Calculated properties

| Crystal | Symmetry | experiment | Functional | Volume [Å³/atom] |
|---|---|---|---|---|
| tetragonal Al2 Ga1 Mg1 | P4/mmm | - | r2SCAN+rVV10 | 17 |
| Li3Ti4PdPt3In3Sn | R3m | - | r2SCAN+rVV10 | 17 |
| Os2O3Br4 | Pmmm | - | vdW-DF-cx | 21 |
| tetragonal Al2 N4 Sn1 Zn1 | I-4 | - | r²SCAN | 12 |
| cubic F12 In5 Na3 | Im-3 | - | r2SCAN+rVV10 | 15 |
| tetragonal B1 Be2 Cu1 Se4 | I-42m | - | r2SCAN+rVV10 | 17 |
| MoO3 | Ama2 | MoO3 (Pnma): volume 12.68 Å³/atom (293 K, diffraction) | r2SCAN+U | 13 |
| SiO(O2) | C2/c | SiO(O2) (P-1): volume 14.33 Å³/atom (diffraction) | r²SCAN | 16 |